First-principles data

N substituting for C in a sheet of C (1 in 32) was studied in PBE+D3(BJ), where its electron work function equals 3.25 eV.
The (100) surface of CsLaCdN2 (Cmc21) (5.6 Å film) was studied in PBE, where its electron work function equals 1.38 eV.
A (0001)-oriented surface of Li$_{3}$Ga$_{2}$ (R$\bar{3}$m) (4.6 Å film) was studied in PBEsol, where its electron work function equals 2.77 eV.
An isolated sheet of NbWS$_{4}$ (Cm) (1 layer) was studied in optB86b-vdW, where its electron work function equals 6.03 eV.
A (110)-oriented surface of β-LiAl (20.2 Å film) was studied in r2SCAN+D3(BJ), where its electron work function equals 4.11 eV.
Within PBE, a film, in (10$\bar{1}$0) orientation, of NiCu$_{2}$Al$_{3}$ (about 7 Å thick ({211} on the underlying cubic axes), with Co for the outermost Al) (remark: doubtful) is found to have an electron work function of 4.82 eV.
Within r²SCAN, a (110)-oriented surface of NbRu$_{2}$Al (Fm$\bar{3}$m) (8.7 Å film) is found to have an electron work function of 4.49 eV.
A (110)-oriented surface of VNiSi (F$\bar{4}$3m) (5.7 Å film) was studied in PBEsol, where its electron work function equals 4.73 eV.
A (11$\bar{2}$0)-oriented surface of PdNi (R$\bar{3}$m) (9.3 Å film) was studied in PBEsol, where its electron work function equals 4.72 eV.
Within r2SCAN+D3(BJ), a (10$\bar{1}$0)-oriented surface of C14 HfAl$_{2}$ (13.6 Å film) is found to have an electron work function of 3.90 eV.
A (110)-oriented surface of NiCuAl$_{2}$ (P4/mmm) (6.1 Å film) was studied in PBEsol, where its electron work function equals 4.71 eV.
Within PBE, a (100)-oriented surface of PdNiGe$_{2}$ (Pmn2$_{1}$) (5.3 Å film) is found to have an electron work function of 4.35 eV.
The (11-20) surface of HfWN2 (P-6m2) (8.8 Å film) was studied in PBE, where its electron work function equals 4.21 eV.
When TaS2 (P63/mmc) is measured, the work function is 5.6 eV. An isolated sheet of 2H-TaS$_{2}$ (3 layers) was studied in PBE+D3(BJ), where its electron work function equals 5.96 eV.
A (010) film of AgAl3 (about 12 Å thick ({110} on the underlying cubic axes), with Cu for the outermost Ag) was studied in PW91, where its electron work function equals 4.15 eV.
A (110)-oriented surface of LiMg$_{2}$Pt (Fm$\bar{3}$m) (9.0 Å film) was studied in r²SCAN, where its electron work function equals 3.91 eV.
Within LDA, a (101)-oriented surface of PdPb$_{2}$ (I4/mcm) (8.9 Å film) is found to have an electron work function of 4.09 eV.
An isolated sheet of TaW$_{3}$S$_{8}$ was studied in PBE, where its electron work function equals 5.76 eV.
A (11$\bar{2}$0)-oriented surface of PbSiGe$_{2}$ (P3m1) (10.6 Å film) was studied in PBE, where its electron work function equals 4.18 eV.
A (001)-oriented surface of IrCoSi$_{2}$ (P2$_{1}$) (9.3 Å film) was studied in PBE, where its electron work function equals 4.65 eV.
Bismuth at the tellurium position (Bi$_\text{Te}$) (site 4 of 4) in a sheet of Ga$_{3}$Te$_{2}$Se (1 in 12) was studied in PBEsol (remark: doubtful: the k-mesh, or the interpolation on it, may be too coarse), where its electron work function equals 4.92 eV.
The (0001) surface of Hg3Li (P63/mmc) (7.2 Å film) was studied in r²SCAN, where its electron work function equals 3.82 eV.
A (110)-oriented surface of AuInSn (C2/m) (10.7 Å film) was studied in LDA, where its electron work function equals 4.45 eV.
Within revPBE, a (11$\bar{2}$0)-oriented surface of TaNbMo$_{3}$ (R3m) (6.8 Å film) is found to have an electron work function of 4.19 eV.